First-principles data

We ran TASK on O3-type sodium cobalt oxide (+2% strain applied along the [1-100] axis) (remark: doubtful: the result may have an error that comes from the set-up or the analysis) and found that its computed energy gap is 1.70 eV.
We ran PBE on ZnSn2CuO4 (space group P4mm) and found that its density of states N(E) averaged over approximately E_F ± 0.2 eV is 0.425 states/eV per atom, its degree of spin polarisation around E_F is -9.72 % and its maximum site-projected spin moment is 0.119 μB.
We ran MACE-MPA-0 (machine-learned potential) on Cu3In2AlO6 (space group P-3m1) and found that its formation energy from the elements is -1.50 eV/atom.
We ran LAK on InScN2 (space group No. 166) and found that its volume is 12.3 Å3/atom.
When In8P3As5 (space group Amm2) (Amm2 order with 54% unlike pairs) is calculated with GFN1-xTB (tight binding), the volume is 27.4 Å3/atom.
When AlB2-type ScB2 (space group P6/mmm) is calculated with LDA, the volume is 9.6 Å3/atom. Measurements on it find a volume of 10.08 Å³/atom (diffraction).
We ran PBEsol on AlInO3 (space group No. 161) (biaxial ε_∥ = -0.5%, (11-20) plane) and found that its conduction-band effective mass is 0.29 m_0.
We ran revPBE on 4H-zinc(II) sulfide and found that its computed energy gap is 2.15 eV. As measured, ZnS (P63mc) has a band gap of 3.85 eV (4H).
We ran PBE on AlIn2GaN2As2 (space group P2) (-1.6% uniaxial strain along [010]) (remark: doubtful) and found that its density of states N(E) averaged over approximately E_F ± 0.2 eV is 0.130 states/eV per atom.
We ran LDA on ZrHf3O8 (space group No. 38) and found that its computed energy gap is 4.25 eV.
We ran r²SCAN on a sheet of GaInSSe (uniaxially strained in-plane by +2.4%, normal to a shortest lattice vector) and found that its computed energy gap is 1.65 eV.
When B3N2P (space group No. 187) is calculated with rev-vdW-DF2, the lattice constant a is 2.595 angstrom, the c-axis lattice parameter is 19.96 angstrom, the theoretical density is 2.608 g/cm3 and the average nearest-neighbor distance ⟨d_NN⟩ is 1.643 angstrom.